Computed values

Task: estimate the r2SCAN+SOC result for BaSr₂CaTe₄ (P2/m, #10) (+1% biaxial strain parallel to (100), zero out-of-plane strain).
Answer: E_strain 1.852 meV per atom and direction-averaged in-plane stress σip (positive for tension) 0.764 GPa

Q: What does TM give for Sr₂Mg₂PdPtSi₄ (C222, #21)?
A: The average DOS within approximately ±0.4 eV of the Fermi level is 0.349 states/eV per atom and the formation energy referenced to the I4̄m2 phases of SrMgPdSi₂ and SrMgPtSi₂ is -1.032 meV per atom.

Q: What does HSE06 hybrid DFT give for InVO₄ (F4̄3m, #216) (keeping the InTaO₄ lattice) (remark: without LO-TO splitting)?
A: The highest phonon wavenumber at q = 0 (without LO–TO splitting) is 884 cm-1.
Experiment gives unstrained InVO4 (Cmcm) a highest zone-centre phonon of 918 cm⁻¹ (Raman).

Task: estimate the MACE-MPA-0 (machine-learned potential) result for HfZr2SiO8 (P-42m).
Answer: compression modulus 237 GPa

Task: estimate the MACE-MPA-0 (machine-learned potential) result for NaLiTe (P6̄2m, #189).
Answer: min. optical phonon freq. at Γ (imag. as negative) 68.54 cm-1

Task: estimate the DFT (PBEsol) result for RuPtAl₂ (P4/mmm, #123).
Answer: room-temperature resistivity 3.3 μΩ cm

Q: What does DD-r2SCANH give for Sc₂AlF₉ (P3̄m1, #164) (-2.4% biaxial strain parallel to (0001), zero out-of-plane strain)?
A: The calculated minimum vertical band gap is 13.79 eV.

Q: What does WC give for NbW₂Mo (Fm3̄m, #225)?
A: The average DOS within approximately ±0.2 eV of the Fermi level is 0.444 states/eV per atom and the average Fermi velocity is 7.783 10⁵ m/s.

Task: estimate the PBEsol+DMFT result for TiGeO₄ (I4₁/a, #88) (keeping the HfGeO₄ lattice).
Answer: calculated band gap 3.43 eV

Task: estimate the DFT (PBEsol) result for NiPtPd₈Bi₂ (C2/m, #12) (1.5 GPa).
Answer: volume per atom 15.6 Å^3/atom

Task: estimate the PET-OMAD-S (machine-learned potential) result for Zr2TaNbO8F2 (P2) (+0.75% biaxial strain in the (001) plane).
Answer: E_strain 1.428 meV per atom and direction-averaged in-plane stress σip (positive for tension) 2.261 GPa

Task: estimate the PET-OMAD-S (machine-learned potential) result for TlInTeS₄ (I4̄, #82).
Answer: compression modulus 18 GPa